| formula | symmetry | case | method | remark | result | experiment |
|---|---|---|---|---|---|---|
| In2Ga3P3S3 | Pm, no. 6 | - | HSE | - | calculated largest energy gap near the Fermi level 2.167 eV; calculated occupied-unoccupied gap 2.167 eV | - |
| HfTi2SnS8 | P3m1 | neutral S vacancy (site 6 of 8), 36-atom cell | rVV10 | - | total magnetization of the cell 1.998 Bohr magnetons; largest local spin magnetic moment μ_spin 0.473 Bohr magnetons | - |
| B2 VRu | Pm-3m, no. 221 | Fe dopant on a vanadium site (Fe_V), x_Fe = 6.25% | BEEF-vdW | - | density of states within about 0.4 eV of the Fermi energy 1.411 states/eV per atom; spin polarisation near the Fermi level 20.99 %; total magnetization of the cell 1.787 Bohr magnetons; largest local spin magnetic moment μ_spin 2.795 Bohr magnetons | - |
| Rb2PBr5 | I4mm, no. 107 | - | HSE | - | calculated lowest direct band-gap energy E_dir 3.357 eV | - |
| ferroelectric lithium tantalate | R3c, no. 161 | Se dopant on a Li site (Se_Li), site fraction 1/8 | GGA-PBEsol | - | calculated largest energy gap near the Fermi level 1.309 eV; calculated occupied-unoccupied gap 0.000 eV | undoped LiTaO3 (R3c): band gap 4.6 eV |
| Fe2Ir(001) surface | Cmcm, no. 63 | film thickness 4.0 Å | HSE | not the ground state; doubtful: it includes the strain energy of another functional's geometry | specific surface energy 1.3 J m⁻² | - |
| cotunnite-type calcium fluoride | - | Na dopant on a Ca site (Na_Ca), site fraction 1/8 | r²SCAN | - | total magnetization of the cell 1 Bohr magnetons; largest local spin magnetic moment μ_spin 0.229 Bohr magnetons | - |
| NiCd3(111) surface | Pm-3m, no. 221 | film thickness 9.5 Å | r²SCAN | - | nearest-neighbor distance averaged over all atoms 2.757 angstrom; slab thickness d between the centres of the outermost atoms 7.660 angstrom; smallest interatomic separation 2.681 angstrom | - |
| alpha-PbO2-type GeO2 | Pbcn | - | MACE-MPA-0 (machine-learned potential) | - | volume per atom 10 Å3/atom | GeO2 (P42/mnm): volume 9.23 Å³/atom (diffraction) |
| Pb3S2Te | C2/c | In substituting for Pb (site 1 of 2), 1 in 18 | r²SCAN+rVV10 | doubtful | energy of substitution 0.4 eV | - |
| PbCdSeTe | R3m, no. 160 | neutral Te antisite on the Pb site (Te_Pb), 28-site supercell, all Δμ = 0 relative to the elemental phases | GGA-PBEsol | doubtful | formation enthalpy 2.4 eV | - |
| FeRh2Al3 | P4/mmm, no. 123 | neutral Fe antisite on the Rh site (Fe_Rh), 24-site supercell, all Δμ = 0 relative to the elemental phases | r²SCAN | doubtful | formation enthalpy 2.0 eV | - |
| Nb2CN | P-6m2, no. 187 | neutral N antisite on the C site (N_C), 32-site supercell, all Δμ = 0 relative to the elemental phases | GGA-PBEsol | - | formation enthalpy -1.7 eV | - |
| Cd3Hg2S5 | Imm2, no. 44 | - | PET-OMat-S (machine-learned potential) | - | volume per atom 26 Å3/atom | - |
| MgSn3Zn2O6 | Pmm2, no. 25 | neutral Sn vacancy (V_Sn) (site 1 of 2), 24-site supercell, all Δμ = 0 relative to the elemental phases | r²SCAN+D3(BJ) | - | formation enthalpy 2.2 eV | - |
| K2Mg2Si2O7(10-10) surface | P-31m, no. 162 | film thickness 13.2 Å | HSE | - | calculated band gap 4.4 eV | - |